formula; symmetry; system; method; remark; formation enthalpy [eV per atom]; experimental value
Co1 Cu1 Ga2; Pmn21; -; r2SCAN; doubtful: it includes the strain energy of another functional's geometry; 0.0; -
ordered Cd3P1.5As0.5; R-3m; -; PBE+D3(BJ); doubtful: it includes the strain energy of another functional's geometry; 0.2; -
magnesium hafnate; R3c; -; LDA; doubtful: it includes the strain energy of another functional's geometry; -3.5; -
gallium monosulfide; P63mc; -; PET-OMAD-S (machine-learned potential); doubtful: it includes the strain energy of another functional's geometry; -0.7; GaS (P63/mmc): formation enthalpy -210 kJ/mol, or -1.09 eV/atom (298 K, thermochemical tables)
PbZnS2; P-6m2; -; LDA; -; -0.4; -
Rh3 Se8; R-3; -; PBEsol; -; -0.4; -
Br1 F4 P1; P4/nmm; -; LDA; -; -2.0; -
S2 Sn1 Zn1; P4mm; -; LDA; -; -0.5; -
C3 Si1; P3m1; -; PBE; doubtful: it includes the strain energy of another functional's geometry; 0.4; -
Al3 As2 Ga1 P2; Fmm2; -; PBE; -; -0.5; -
ordered Na0.75Rb0.25F; Cmmm; Imma atomic arrangement with 42% mixed pairs; SevenNet-0 (machine-learned potential); -; -2.6; -
Co2 Fe3 V3; P-4m2; -; LDA; doubtful: it includes the strain energy of another functional's geometry; -0.1; -
N3 V1 W2; P-6m2; -; PBE; -; -0.7; -
As1 Cu6 Pt1; Fm-3m; -; PET-OMat-S (machine-learned potential); -; 0.0; -
S1 Sb2 Te2; R3m; -; r²SCAN+rVV10; -; -0.2; -
Al3 As2 B1 Sb2; Pmm2; -; PBEsol; -; 0.0; -
Ge1 Na2 Se6 W1; R3; -; PBE; doubtful: it includes the strain energy of another functional's geometry; -0.4; -
lead zirconate titanate 50/50; Pmm2; -; PBE; -; -2.4; -
Cu2 In1 O4 Sc1; P2/m; -; r2SCAN; doubtful: it includes the strain energy of another functional's geometry; -2.0; -
S3 Sb2 Sc2 Te3; Cm; -; PBE; doubtful: it includes the strain energy of another functional's geometry; -0.9; -
Al2 Ga1 N6 Y3; P3m1; -; PET-OMat-S (machine-learned potential); -; -1.2; -
Nb1 O4 W1; I-4m2; -; PBEsol; doubtful: it includes the strain energy of another functional's geometry; -2.3; -
Nb4AlC3 MAX phase; -; -; r2SCAN; -; -0.7; -
Co2 Fe1 Ni1; P4/mmm; -; PBE; -; 0.0; -
Al1 Ga1 P3 Tl1; Imm2; -; rSCAN; doubtful: it includes the strain energy of another functional's geometry; -0.4; -
Ba1 O6 Sn1 Ti2; Pmm2; -; AM05; doubtful: it includes the strain energy of another functional's geometry; -2.7; -
Sb2Te3; Pnma; -; r²SCAN+D3(BJ); -; -0.1; Sb2Te3 (trigonal, R-3m): formation enthalpy -57 kJ/mol
Co1 Ni1 Sn2; P-3m1; -; r2SCAN; doubtful: it includes the strain energy of another functional's geometry; 0.0; -
Ti2VCu3; P3m1; -; r²SCAN+SOC; doubtful: it includes the strain energy of another functional's geometry; 0.2; -
WMo3Se2Te6; P3m1; -; SCAN; doubtful: it includes the strain energy of another functional's geometry; -0.3; -
Nb1 Re1 S2 Te2; P-6m2; -; rev-vdW-DF2; -; -0.3; -
Pb1 Si1 Sn3; R3m; -; vdW-DF-cx; -; 0.2; -